Simulation summary

PBEsol run on NiPtSi2V2 in R3m finished: formation enthalpy = -0.40 eV/atom
r²SCAN run on GeSi3O8 in P3, at 1.5 GPa finished: effective mass of electrons = 0.60 mₑ
RPBE run on La3Sn2N3O4 in Immm finished: cell volume per atom = 15.6 Å^3/atom
r²SCAN run on HgPb2Sn2Te5 in P4mm, at 2 GPa finished: computed VBM–CBM gap = 0.00 eV
HSE06@PBE run on Bi2GeTe4, atomically thin sheet, +3% biaxial strain in its plane finished: computed VBM–CBM gap = 1.12 eV
PET-OMat-S (machine-learned potential) run on K4CuCrS4 in I222 finished: wavenumber of the lowest-lying optical phonon at the Brillouin zone centre (negative if imaginary) = 53.40 cm⁻¹
HSE06@PBE run on HfS2Se6Sn3 in P3m1, +1.6% biaxial strain in the (0001) plane, other dimensions held finished: computed smallest valence-to-conduction band gap at the same k-point = 1.589 eV
r²SCAN run on KCoF3 in P4/mmm, -3% uniaxial strain along [100] (remark: doubtful: the run may have ended in a false, metastable or unconverged electronic or spin state) finished: DOS near EF (about ±0.4 eV) = 0.499 states/eV per atom
PBEsol run on B2 RuAl in Pm-3m finished: formation enthalpy = -0.62 eV/atom; vs experiment: formation enthalpy = -124 kJ/mol (give or take 0.017, by direct synthesis calorimetry)
PBEsol run on CRh2W2 in R-3m, -1.5% biaxial strain in the (0001) plane finished: a = 2.800 Å, unit cell dimension c = 27.85 Å, ρ = 15.42 g/cc, mean nearest-neighbor separation = 2.340 Å, distance from carbon to the closest atom in its first coordination shell = 2.122 Å, longest C–X distance (X = first-shell neighbor) = 2.122 Å
PBE+D3(BJ) run on BiSb7Te12 in R3m finished: cell volume per atom = 31.7 Å^3/atom
PBEsol run on ZnMn3O7 in R-3, +1% biaxial strain in the (0001) plane finished: directionally averaged hole effective mass (harmonic mean) = 4.726 mₑ, largest atomic spin magnetic moment = 2.433 μ_B, total energy per atom referenced to zero strain = 2.033 meV/atom, average of the two in-plane principal stresses (tension taken as positive) = 3.432 GPa
PBE+U run on CoO8Sr4W in Cmmm finished: cell volume per atom = 14.6 Å^3/atom
PBEsol run on B2 RuSc, -3% uniaxial strain along [110] finished: wavenumber of the lowest-lying optical phonon at the Brillouin zone centre (negative if imaginary) = 212.7 cm⁻¹
r²SCAN run on Al2As3Ga2P in P-4m2, -0.5% biaxial strain in the (001) plane finished: static dielectric constant = 11.3
PBE run on AlIn3O6 in R3, -2.4% biaxial strain in the (10-10) plane (remark: doubtful) finished: directionally averaged hole effective mass (harmonic mean) = 2.049 mₑ